[rev-vdW-DF2] MgB₂H₈ (P-3m1): atomic volume = 9 Å3/atom
[MACE-MPA-0 (machine-learned potential)] AgZn (P-6m2): elastic Debye temperature θD = 241.5 K [measured: AgZn (Pm-3m): Debye temperature 217.1 K (polycrystal, calorimetric, adiabatic calorimetry)]
[PBEsol] Hf₂Ag (I4/mmm): electronic DOS in a window of about ±0.2 eV centered on the Fermi energy = 0.418 states/eV per atom, average Fermi velocity = 4.696 10⁵ m/s
[HSE06] 2H delafossite AgCoO₂, +2.25% biaxial strain in the (0001) plane (remark: doubtful: the step to a band edge, which was taken from another method's bands, may not hold here): calculated Eg^dir = 2.974 eV
[r2SCAN] Au₂Cu₂In₃Sn (Pmm2), -2% biaxial strain in the (010) plane: a-axis lattice constant = 3.636 Å, cell length b = 4.297 Å, cell parameter along the c axis = 9.937 Å, density = 10.53 g/cc, mean nearest-neighbour (NN) spacing = 2.681 Å, smallest first-neighbour distance of copper = 2.645 Å
[rVV10] W2MoS6, sheet, +1% biaxial strain in its plane: E_vac − E_VBM = 5.9 eV
[PBEsol] HfO2 (Pca21), +0.8% uniaxial strain along [100]: strain energy = 0.702 meV/atom, applied uniaxial stress (σ > 0 for tension) = 2.505 GPa
[PBEsol] FeMg2TaO6 (Fm-3m): density = 5.825 g/cc, mean nearest-neighbour (NN) spacing = 2.019 Å, a-axis lattice constant = 7.577 Å, ⟨d⟩ from the Mg site to its 12 NNs = 2.679 Å
[GLLB-SC] LiCuO (I4/mmm): CBM effective mass = 0.76 m₀
[r2SCAN] MoZrS₄ (Cmmm), at 1 GPa: longest Mo–X distance (X = first-shell neighbor) = 2.441 Å, (V − V0)/V0 = -0.996 %
[PET-OMAD-S (machine-learned potential)] GeSi₆C₇ (R3m), -0.5% uniaxial strain along [11-20]: atomic volume = 11 Å3/atom
[PBE+D3(BJ)] MoReS₂Te₂ (P3m1), +1% biaxial strain in the (0001) plane: electronic DOS in a window of about ±0.4 eV centered on the Fermi energy = 0.481 states/eV per atom, strain energy = 1.924 meV/atom, mean biaxial stress (tension positive) = 1.506 GPa
[BLYP] Fe3NiN (Pm-3m), +1.5% uniaxial strain along [110], other dimensions held (remark: doubtful: it includes the strain energy of another functional's geometry): strain energy = -14.87 meV/atom
[PBE+U] EuPd₂Al₃ (P6/mmm): calculated gap between occupied and unoccupied bands at the sampled k-points (may overestimate the band gap, reported as 0 below 0.1 eV) = 0.00 eV
[PBE] AuCuIn (F-43m), on the lattice of AuAgIn: electronic DOS in a window of about ±0.2 eV centered on the Fermi energy = 0.428 states/eV per atom
[LDA] hexagonal diamond Si, +1% biaxial strain in the (10-10) plane, other dimensions held (remark: doubtful: the gap is so narrow that the bands may be inverted): CBM effective mass = 0.27 m₀ [measured: unstrained Si (phase not stated): electron mass 0.19 m_e (lowest value of the anisotropic mass)]
[PBE] Hg₂ZnTe₃ (I-4m2): compression modulus = 38 GPa
[GFN1-xTB (tight binding)] Ru, +1.5% biaxial strain in the (10-10) plane (remark: without LO-TO splitting): highest-frequency Γ mode without LO–TO splitting = 159 cm⁻¹
[PBE+D3(BJ)] HfZrCl₈ (P2), -0.75% biaxial strain in the (001) plane: strain energy = 0.549 meV/atom, mean biaxial stress (tension positive) = -0.275 GPa
[HSE06] WMo3Se2Te6 (P3m1): calculated Eg^dir = 1.332 eV
[PBE] MgZnSSe (Pmm2): ε(0) = 9
[SevenNet-0 (machine-learned potential)] beta-quartz SiO₂: atomic volume = 14 Å3/atom [measured: volume 13.23 Å³/atom (diffraction)]
[PBEsol] elpasolite Cs₂NaYCl₆, at 1.5 GPa: CBM effective mass = 1.19 m₀
[r2SCAN] In2CrO5 (Cmcm): magnetic moment = 0.2 μB per atom
[PET-MAD-S 1.6+D3(BJ) (machine-learned potential)] Ga₂Al₂SbAs₃ (Amm2): atomic volume = 24 Å3/atom
[PBEsol] SrCaMoWO₈ (I-4): hole conductivity effective mass (directional harmonic mean) = 2.373 m₀
[PBEsol] HfSiC2 (P63mc), at 10 GPa (remark: doubtful): direction-averaged optical dielectric constant = 13.34, n∞ (orientational average) = 3.652
[PBEsol] Tl₃NbS₂Se₂ (Fmm2), -3.6% biaxial strain in the (001) plane: longest Tl–X distance (X = first-shell neighbor) = 4.061 Å, strain perpendicular to the (001) plane = 2.400 %
[MS2] HfZrO₄ (P-4m2), +1% uniaxial strain along [110]: calculated Eg^dir = 4.654 eV
[PBEsol] CePd₂Ga₂ (P4/nmm), +0.75% biaxial strain in the (110) plane: magnetic moment = 0.1 μB per atom
[vdW-DF-cx] Pb2HfZrO6 (R3m): CBM effective mass = 0.36 m₀
[PBE] ZnCd₃Te₄ (P-43m): lowest Γ-point phonon frequency excluding acoustic modes (imaginary reported as negative) = -76.27 cm⁻¹